Computed values

C$_3$O$_6$N$_8$ (P2$_1$2$_1$2); r²SCAN+D4; volume: 12 Å³/atom [lab value: volume = 12.33 Å³/atom (130 K, diffraction)]
PrMnO4 (I41/amd); DFT-r2SCAN; volume: 15 Å³/atom
CaY$_2$BeO$_5$ (P2$_1$/c); DFT-r2SCAN; volume: 11 Å³/atom
15R-ZnS; HSE06+D3; volume: 19 Å³/atom [lab value: volume = 19.85 Å³/atom (15-layer polytype, diffraction)]
NiAs-type NbS (P6$_3$/mmc); DFT-r2SCAN; volume: 16 Å³/atom [lab value: volume = 15.42 Å³/atom (diffraction)]
LiSi2N3 (Cmc21); r²SCAN+rVV10; volume: 10 Å³/atom
Co$_2$(AsO$_4$)Cl (P2$_1$/m); DFT-r2SCAN; volume: 14 Å³/atom [lab value: volume = 13.98 Å³/atom (diffraction)]
Co10Ge3O16 (R-3m); r²SCAN+U; volume: 10 Å³/atom [lab value: volume = 10.18 Å³/atom (295 K, diffraction)]
Ag2MgSiS4 (I-42m); r²SCAN+rVV10; volume: 21 Å³/atom
Nb$_4$V$_2$Si$_5$ (Ibam); DFT-r2SCAN; volume: 15 Å³/atom
TiSiO4 (F-43m); DFT-r2SCAN; volume: 20 Å³/atom
La$_3$V$_2$N$_6$ (I4/mmm); DFT-r2SCAN; volume: 14 Å³/atom [lab value: volume = 14.01 Å³/atom (diffraction)]